First-principles data

| compound | space group | system | lab value | theory | remark | result |
|---|---|---|---|---|---|---|
| barium calcium niobium oxide (Ba8Ca3Nb5O24) | I4/mmm | - | - | DFT-r2SCAN | - | color coordinate difference a* − b* 2.6 |
| potassium lithium sulfide (KLiS) | P4/nmm | - | - | DFT-r2SCAN | - | ΔHf -1.43 eV per atom |
| Mn3TeO6 | R-3 | - | optical gap = 2.6 eV (from a plot for an indirect gap, at room temperature, by diffuse reflectance, on a powder) | DFT-HSE06 | - | computed energy gap 2.69 eV |
| silver copper fluoride (AgCuF4) | P21/c | - | - | r2SCAN+U | - | ΔHf -1.59 eV per atom |
| magnesium iridium phosphide (Mg3Ir2P2) | C2/m | (100)-oriented surface | - | DFT-r2SCAN | - | vacuum work function 4.32 eV |
| Fe5B2 | C2/c | (30-1) surface | - | DFT-r2SCAN | - | E_surf 2.70 J/m2 |
| RbAlF4 | Pmmn | - | - | DFT-r2SCAN | - | incompressibility 50 GPa |
| praseodymium aluminum silicide (PrAlSi) | I41md | - | - | rev-vdW-DF2 | - | average volume per atom 21.8 A^3/atom |
| intermetallic FeCo8 | I4/mmm | - | - | DFT-r2SCAN | - | ΔHf -0.01 eV per atom |
| ErSiO | R-3m | - | - | r2SCAN, quasi-harmonic to first order | - | thermal expansion coefficient along the c axis at 300 K calculated with r2SCAN 10.3 ×10⁻⁶ K⁻¹ |
| Cs3Au7 | Cmmm | - | - | DFT-r2SCAN | - | mass per unit volume 10.22 g/cm3; decomposition energy (negative if stable) -17 meV atom⁻¹; cohesive energy Ec 2.91 eV per atom; total DOS at the Fermi energy 0.21 per eV per atom |
| intermetallic BaNi2Cu3 | P6/mmm | - | - | DFT-r2SCAN | - | shear modulus of elasticity 39 GPa; E 104 GPa |
| Hf4CO(111) slab | P21/c | - | - | r2SCAN+rVV10 | - | E_surf 2.60 J/m2 |
| scandium magnesium carbide (Sc3MgC4) | Immm | - | - | DFT-r2SCAN | - | ΔHf -0.44 eV per atom |
| zirconium cobalt antimonide (Zr5CoSb3) | P63/mcm | (10-10)-oriented surface | - | DFT-r2SCAN | - | E_surf 1.08 J/m2 |
| HfO2 | Pca21 | - | HfO2 (P21/c): shear modulus = 109.2 GPa (powder, sonic resonance at room temperature); HfO2 (phase not stated): Young's modulus = 220 GPa | r2SCAN+rVV10 | - | shear modulus of elasticity 122 GPa; E 310 GPa |
| LiGdCl4 | I41/a | - | - | r2SCAN+rVV10 | - | incompressibility 45 GPa |
| barium tantalum oxide (BaTa2O6) | Pbam | - | - | DFT-r2SCAN | - | shear modulus of elasticity 70 GPa; E 180 GPa |
| In4SbS3 | I4/mmm | - | - | linear response in PBEsol | - | λep 0.94 |
| zirconium titanium telluride (ZrTiTe4) | P2/m | - | - | vdW-DF3-opt2 | - | computed energy gap 0.00 eV |
| InAlO3 | R-3 | - | - | DD-r2SCANH with spin-orbit coupling | - | computed energy gap 5.63 eV |
| intermetallic AuPb | P63/mmc | - | - | Eliashberg theory (on r2SCAN's linear response, with PBEsol's spin-orbit correction) | - | γ (r2SCAN, with SOC correction if any) 2.63 mJ/(mol K²); anisotropic Eliashberg Tc (r2SCAN, with any spin-orbit correction) 0.9 K; λep 0.58; Tc (isotropic Migdal–Eliashberg) 0.9 K; r2SCAN London penetration depth λL in the clean limit, including any SOC correction 39 nm; clean-limit coherence length (r2SCAN, with any SOC correction) 1052 nm |
| intermetallic Ca3Ga3Al | Imm2 | - | - | Meep, on r2SCAN | - | 193 nm extinction ratio as a wire-grid polarizer 10.2 dB; wire-grid transmission for the passed polarisation at 193 nm 25 % |
| Mg2TeO5 | Cmcm | element: O | - | harmonic phonons in HSE06 (as a correction to r2SCAN's) | - | one-dimensional root-mean-square displacement of oxygen at 0 K (HSE06) 0.0571 Å; one-dimensional root-mean-square displacement of oxygen at 298 K (HSE06) 0.088 Å |
| holmium scandium oxide (Ho3ScO6) | R-3 | - | - | r2SCAN+rVV10 | - | average volume per atom 13.7 A^3/atom |
| TaNb4C4 | I4/m | (310) surface | - | r2SCAN+rVV10 | - | E_surf 2.33 J/m2 |
| chalcopyrite CuGaS2 | - | temperature: 300 | thermal conductivity = 9.3 W/(m K) (295 K) | DFT-r2SCAN | - | lattice thermal conductivity along the c axis at 300 K (BTE, r2SCAN) 12.00 W m-1 K-1 |
| intermetallic YCoNi | Imma | - | - | r2SCAN+DMFT at 600 K with a fixed double counting | - | T_vis of a 10 nm metal film from DMFT 19 %; band gap in the paramagnetic state (DMFT optics) 0.0 eV; conductivity spectral weight from 0 to 0.5 eV in DMFT, normalised to its band-theory value 96 %; optical absorption coefficient α at λ = 5000 nm (DMFT) 27.3 per μm; reflectivity at 5000 nm (DMFT) 84 %; flat-surface solar absorptivity calculated by DMFT 37.4 % |
| lithium zirconium chloride (Li2ZrCl6) | P-31m | - | - | DFT-r2SCAN | - | ΔHf -2.08 eV per atom |
| thallium titanium oxide (Tl2TiO3) | Pnma | - | - | r2SCAN+rVV10 | - | mass per unit volume 7.50 g/cm3; decomposition energy (negative if stable) -33 meV atom⁻¹; cohesive energy Ec 5.12 eV per atom |
| SrTiGeO5 | P21/c | - | - | AMSET without the carriers' screening of phonons (r2SCAN's bands fitted to HSE06's, with spin-orbit coupling) | - | μp at 900 K from AMSET 0.0 cm2/V·s; AMSET-calculated p-type power factor maximized over carrier concentration at 900 K 1.7 μW/(cm K²); AMSET thermopower at 900 K for 10¹⁹ cm⁻³ hole doping 614 uV/K; maximum p-type thermoelectric figure of merit at 900 K (assumed κL) 0.15; AMSET-calculated p-type mobility at 900 K along the axis with the second-highest mobility 0.0 cm2/V·s; hole POP scattering rate at 900 K (undoped crystal) 1270.5 per ps |
| Er2CTe | R-3m | - | - | DFT-HSE06 | 4f levels left out | computed energy gap 0.00 eV |